Within PBEsol, InAl4N5 (I-4) is found to have a stiffness matrix element C33 of 265.4 GPa, a stiffness matrix element C44 of 151.7 GPa, a Poisson's ratio (Voigt–Reuss–Hill average) of 0.267, a hardness (Vickers, empirical estimate) of 15.49 GPa, an isotropic aggregate VP of 8.667 km/s and a polycrystalline transverse sound velocity of 4.886 km/s.
Within PBEsol, strontium zinc oxide (P3_121) is found to have a stiffness matrix element C33 of 131.9 GPa, a stiffness matrix element C44 of 32.52 GPa, an ω_max(Γ) of the simulation cell of 624.7 cm⁻¹, a Poisson's ratio (Voigt–Reuss–Hill average) of 0.362, an isotropic aggregate VP of 5.251 km/s and a polycrystalline transverse sound velocity of 2.439 km/s.
Within HISS, Pd2Ag2Zn (I4/mmm) is found to have a stiffness matrix element C33 of 141.3 GPa, a stiffness matrix element C44 of 64.30 GPa, a Poisson's ratio (Voigt–Reuss–Hill average) of 0.329, an isotropic aggregate VP of 4.127 km/s, a polycrystalline transverse sound velocity of 2.083 km/s and a Debye temperature derived from elastic moduli of 277.8 K.
La2TeS (P63/mmc) was studied in PBEsol, where its stiffness matrix element C33 equals 115.8 GPa, its stiffness matrix element C44 equals 60.57 GPa, its Poisson's ratio (Voigt–Reuss–Hill average) equals 0.287, its isotropic aggregate VP equals 4.359 km/s, its polycrystalline transverse sound velocity equals 2.381 km/s and its Debye temperature derived from elastic moduli equals 258.9 K.
Mo2Ru3Al (P4/mmm) was studied in PBEsol, where its stiffness matrix element C33 equals 332.3 GPa, its stiffness matrix element C44 equals 155.5 GPa, its direction-averaged Drude plasma frequency equals 6.611 eV, its basal-plane Drude plasma energy ħω_p equals 7.331 eV, its c-axis Drude plasma frequency equals 4.859 eV and its product of resistivity and electron mean free path, averaged over directions equals 6.324 10⁻¹⁶ Ω m².
BaCaCu (P4/nmm) was studied in PBEsol, where its stiffness matrix element C33 equals 28.18 GPa, its stiffness matrix element C44 equals 7.99 GPa, its direction-averaged Drude plasma frequency equals 3.564 eV, its basal-plane Drude plasma energy ħω_p equals 3.659 eV, its c-axis Drude plasma frequency equals 3.364 eV and its product of resistivity and electron mean free path, averaged over directions equals 16.26 10⁻¹⁶ Ω m².
Within PBEsol, CdAlSbS (R3m) is found to have a stiffness matrix element C33 of 100.7 GPa, a stiffness matrix element C44 of 19.78 GPa, a Poisson's ratio (Voigt–Reuss–Hill average) of 0.312, an isotropic aggregate VP of 4.363 km/s, a polycrystalline transverse sound velocity of 2.280 km/s and a Debye temperature derived from elastic moduli of 253.4 K.
Within SOGGA, Rb2CaMgAs2 (P-4m2) is found to have a stiffness matrix element C33 of 37.76 GPa, a stiffness matrix element C44 of 9.83 GPa, a Poisson's ratio (Voigt–Reuss–Hill average) of 0.255, an isotropic aggregate VP of 3.587 km/s, a polycrystalline transverse sound velocity of 2.057 km/s and a Debye temperature derived from elastic moduli of 217.3 K.
Sn4GeTe5 (I4) was studied in PBEsol, where its stiffness matrix element C33 equals 112.3 GPa, its stiffness matrix element C44 equals 11.98 GPa, its Poisson's ratio (Voigt–Reuss–Hill average) equals 0.240, its isotropic aggregate VP equals 3.503 km/s, its polycrystalline transverse sound velocity equals 2.048 km/s and its Debye temperature derived from elastic moduli equals 217.2 K. In the lab, Sn0.8Ge0.2Te (alloy, NaCl type, Fm-3m) shows a Debye temperature of 130 K (powder, effective value for Sn atoms, cubic phase, p-type, Mössbauer recoilless fraction).
Within HSE06, BaSrCu2Ga2 (P-3m1) is found to have a stiffness matrix element C33 of 43.17 GPa, a stiffness matrix element C44 of 10.61 GPa, a Poisson's ratio (Voigt–Reuss–Hill average) of 0.391, an isotropic aggregate VP of 3.130 km/s, a polycrystalline transverse sound velocity of 1.326 km/s and a Debye temperature derived from elastic moduli of 150.5 K.
Cs2AlCl5 (P4/mmm) was studied in PBEsol, where its stiffness matrix element C33 equals 43.69 GPa, its stiffness matrix element C44 equals 9.29 GPa, its Poisson's ratio (Voigt–Reuss–Hill average) equals 0.235, its isotropic aggregate VP equals 2.839 km/s, its polycrystalline transverse sound velocity equals 1.671 km/s and its Debye temperature derived from elastic moduli equals 173.2 K.
Within PBEsol, SrInAlGe2 (P3m1) is found to have a stiffness matrix element C33 of 82.83 GPa, a stiffness matrix element C44 of 25.17 GPa, a direction-averaged Drude plasma frequency of 2.064 eV, a c-axis Drude plasma frequency of 1.515 eV, a product of resistivity and electron mean free path, averaged over directions of 67.49 10⁻¹⁶ Ω m² and a ρ0λ within the basal plane of 57.38 10⁻¹⁶ Ω m².
Within HSE06, Y3Co2Ga (P4/mmm) is found to have a stiffness matrix element C33 of 131.0 GPa, a stiffness matrix element C44 of 54.02 GPa, a largest single-site spin moment (m_max) of 1.693 μ_B, a Poisson's ratio (Voigt–Reuss–Hill average) of 0.193, an isotropic aggregate VP of 4.850 km/s and a polycrystalline transverse sound velocity of 2.991 km/s.
Within PBEsol, In4Al2N3Sb3 (P3m1) is found to have a stiffness matrix element C33 of 126.4 GPa, a stiffness matrix element C44 of 16.10 GPa, a Poisson's ratio (Voigt–Reuss–Hill average) of 0.380, an isotropic aggregate VP of 3.967 km/s, a polycrystalline transverse sound velocity of 1.748 km/s and a Debye temperature derived from elastic moduli of 209.1 K.
Y2Rh3Zn (R-3m) was studied in PBEsol, where its stiffness matrix element C33 equals 245.8 GPa, its stiffness matrix element C44 equals 34.66 GPa, its direction-averaged Drude plasma frequency equals 4.065 eV, its basal-plane Drude plasma energy ħω_p equals 3.806 eV, its c-axis Drude plasma frequency equals 4.538 eV and its product of resistivity and electron mean free path, averaged over directions equals 13.30 10⁻¹⁶ Ω m².
Within HISS, Nb2GaSb3 (P-4m2) is found to have a stiffness matrix element C33 of 323.4 GPa, a stiffness matrix element C44 of 87.94 GPa, a Poisson's ratio (Voigt–Reuss–Hill average) of 0.210, an isotropic aggregate VP of 5.549 km/s, a polycrystalline transverse sound velocity of 3.360 km/s and a Debye temperature derived from elastic moduli of 408.1 K.
ZnHfF6 (R-3) was studied in PBEsol, where its stiffness matrix element C33 equals 52.53 GPa, its stiffness matrix element C44 equals 8.87 GPa, its Poisson's ratio (Voigt–Reuss–Hill average) equals -0.128, its isotropic aggregate VP equals 2.291 km/s, its polycrystalline transverse sound velocity equals 1.709 km/s and its Debye temperature derived from elastic moduli equals 217.4 K.
Within HSE06, HfTaInAl (P4mm) is found to have a stiffness matrix element C33 of 210.4 GPa, a stiffness matrix element C44 of 93.84 GPa, a Poisson's ratio (Voigt–Reuss–Hill average) of 0.270, an isotropic aggregate VP of 4.533 km/s, a polycrystalline transverse sound velocity of 2.543 km/s and a Debye temperature derived from elastic moduli of 316.4 K.
Within PBEsol, MgY4Ga3 (P4/mmm) is found to have a stiffness matrix element C33 of 84.74 GPa, a stiffness matrix element C44 of 58.63 GPa, a Poisson's ratio (Voigt–Reuss–Hill average) of 0.267, an isotropic aggregate VP of 4.552 km/s, a polycrystalline transverse sound velocity of 2.568 km/s and a Debye temperature derived from elastic moduli of 300.3 K.
magnesium orthogermanate (I-42m) was studied in AM05, where its stiffness matrix element C33 equals 69.66 GPa, its stiffness matrix element C44 equals 39.39 GPa, its Poisson's ratio (Voigt–Reuss–Hill average) equals 0.335, its isotropic aggregate VP equals 5.773 km/s, its polycrystalline transverse sound velocity equals 2.876 km/s and its Debye temperature derived from elastic moduli equals 401.3 K. Experiment gives Mg2GeO4 (Pnma) a transverse speed of sound of 4.22 km/s (polycrystal, 98.3% dense, 293 K, ultrasonic). Experiment gives Mg2GeO4 (olivine structure, Pnma) a longitudinal speed of sound of 7.31 km/s (polycrystal, bulk density 4.038 g/cm3).
Ga5AlSb4As2 (P3m1) was studied in PBEsol, where its stiffness matrix element C33 equals 109.8 GPa, its stiffness matrix element C44 equals 27.47 GPa, its Poisson's ratio (Voigt–Reuss–Hill average) equals 0.269, its hardness (Vickers, empirical estimate) equals 4.391 GPa, its isotropic aggregate VP equals 4.215 km/s and its polycrystalline transverse sound velocity equals 2.369 km/s.
ScAlB4 (P6/mmm) ((1,1) superlattice) was studied in PBEsol, where its stiffness matrix element C33 equals 404.7 GPa, its stiffness matrix element C44 equals 54.61 GPa, its direction-averaged Drude plasma frequency equals 5.741 eV, its basal-plane Drude plasma energy ħω_p equals 4.973 eV, its c-axis Drude plasma frequency equals 7.031 eV and its product of resistivity and electron mean free path, averaged over directions equals 11.81 10⁻¹⁶ Ω m².
Within PBEsol, ZrSiC2 (P3m1) is found to have a stiffness matrix element C33 of 224.3 GPa, a stiffness matrix element C44 of 33.24 GPa, a Poisson's ratio (Voigt–Reuss–Hill average) of 0.356, an isotropic aggregate VP of 7.211 km/s, a polycrystalline transverse sound velocity of 3.412 km/s and a Debye temperature derived from elastic moduli of 484.4 K.
Zn3S2Te (P3m1) was studied in PBEsol, where its stiffness matrix element C33 equals 124.2 GPa, its stiffness matrix element C44 equals 24.83 GPa, its Poisson's ratio (Voigt–Reuss–Hill average) equals 0.302, its isotropic aggregate VP equals 4.628 km/s, its polycrystalline transverse sound velocity equals 2.465 km/s and its Debye temperature derived from elastic moduli equals 292.7 K.
Within PBEsol, W4Ru3 (R3m) is found to have a stiffness matrix element C33 of 445.6 GPa, a stiffness matrix element C44 of 57.16 GPa, a Poisson's ratio (Voigt–Reuss–Hill average) of 0.388, an isotropic aggregate VP of 4.807 km/s, a polycrystalline transverse sound velocity of 2.059 km/s and a Debye temperature derived from elastic moduli of 281.1 K.
Within PBEsol, Ca2CdWO6 (R3) is found to have a stiffness matrix element C33 of 138.1 GPa, a stiffness matrix element C44 of 39.43 GPa, a Poisson's ratio (Voigt–Reuss–Hill average) of 0.335, an isotropic aggregate VP of 5.403 km/s, a polycrystalline transverse sound velocity of 2.691 km/s and a Debye temperature derived from elastic moduli of 382.3 K.
HfCuSn (P-6m2) was studied in HSE06, where its stiffness matrix element C33 equals 178.5 GPa, its stiffness matrix element C44 equals 75.57 GPa, its Poisson's ratio (Voigt–Reuss–Hill average) equals 0.265, its isotropic aggregate VP equals 4.387 km/s, its polycrystalline transverse sound velocity equals 2.482 km/s and its Debye temperature derived from elastic moduli equals 310.6 K.
YSc3C2S2 (P3m1) was studied in PBEsol, where its stiffness matrix element C33 equals 268.3 GPa, its stiffness matrix element C44 equals 91.87 GPa, its Poisson's ratio (Voigt–Reuss–Hill average) equals 0.216, its isotropic aggregate VP equals 7.763 km/s, its polycrystalline transverse sound velocity equals 4.675 km/s and its Debye temperature derived from elastic moduli equals 613.5 K.
CaTiPt2Ge (I-4m2) was studied in PBEsol, where its stiffness matrix element C33 equals 212.8 GPa, its stiffness matrix element C44 equals 37.18 GPa, its direction-averaged Drude plasma frequency equals 3.397 eV, its basal-plane Drude plasma energy ħω_p equals 3.489 eV, its c-axis Drude plasma frequency equals 3.203 eV and its product of resistivity and electron mean free path, averaged over directions equals 15.33 10⁻¹⁶ Ω m².
BaSr2GaO (P4/mmm) was studied in SOGGA, where its stiffness matrix element C33 equals 79.08 GPa, its stiffness matrix element C44 equals 26.58 GPa, its Poisson's ratio (Voigt–Reuss–Hill average) equals 0.245, its isotropic aggregate VP equals 3.929 km/s, its polycrystalline transverse sound velocity equals 2.284 km/s and its Debye temperature derived from elastic moduli equals 250.3 K.
CoNiCuSn2 (P3m1) was studied in PBEsol, where its stiffness matrix element C33 equals 261.5 GPa, its stiffness matrix element C44 equals 53.11 GPa, its Poisson's ratio (Voigt–Reuss–Hill average) equals 0.314, its isotropic aggregate VP equals 4.943 km/s, its polycrystalline transverse sound velocity equals 2.572 km/s and its Debye temperature derived from elastic moduli equals 344.8 K.
Cd3Mg2Se2Te3 (R3m) was studied in PBEsol, where its stiffness matrix element C33 equals 68.36 GPa, its stiffness matrix element C44 equals 11.28 GPa, its Poisson's ratio (Voigt–Reuss–Hill average) equals 0.358, its isotropic aggregate VP equals 3.498 km/s, its polycrystalline transverse sound velocity equals 1.647 km/s and its Debye temperature derived from elastic moduli equals 175.3 K.